Formula	Symmetry	System	Method	Remark	Result	experiment
trigonal InGaPAs	P3m1, No. 156	(0001) plane strained biaxially by -2.4%	DFT-PBEsol	-	lattice parameter a 3.959 Å; lattice parameter c 6.822 Å; mass per unit volume 5.208 g/cm^3; average nearest-neighbor distance 2.446 Å; shortest As–X distance (X in the first shell) 2.441 Å; distance from As to its farthest first-shell neighbor 2.539 Å	-
trigonal TiSi₂C₃	P3m1, No. 156	-	DFT-PBEsol	-	lattice parameter a 2.814 Å; lattice parameter c 9.352 Å; mass per unit volume 3.627 g/cm^3; average nearest-neighbor distance 1.844 Å; shortest C–X distance (X in the first shell) 1.550 Å; distance from C to its farthest first-shell neighbor 1.696 Å	-
high quartz (silica)	-	+2.4% biaxial (0001) strain at constant perpendicular cell length	DFT-PBE	without LO-TO splitting	maximum zone-center phonon frequency (no LO-TO splitting) 1105 cm⁻¹	unstrained SiO2 (P42/mnm): highest zone-centre phonon 966.2 cm⁻¹ (Raman)
WSSe	-	2D sheet	PET-OMat-S (machine-learned potential)	-	lowest optical phonon frequency at Γ (imaginary shown as negative) 197.1 cm⁻¹	-
MnFe2Pd4Ni5	Pmm2	+1.2% biaxial strain in the (100) plane	DFT-PBEsol	-	distance from Mn to its farthest first-shell neighbor 2.795 Å; strain perpendicular to the (100) plane -1.392 %	-
NbSe2	-	sheet, +1% uniaxial strain along a shortest lattice vector	PET-OMAD-S (machine-learned potential)	-	E_strained − E_unstrained 0.613 meV/atom; in-plane uniaxial stress (+ tensile, − compressive) 0.563 N/m	-
NbAl2	Fm-3m	-	PET-OMat-S (machine-learned potential)	-	lowest optical phonon frequency at Γ (imaginary shown as negative) 240.1 cm⁻¹	-
rhombohedral In₆GaSbAs₆	R3m, No. 160	-	revTPSS	doubtful: it includes the strain energy of another functional's geometry	ΔEf -0.17 eV/atom	-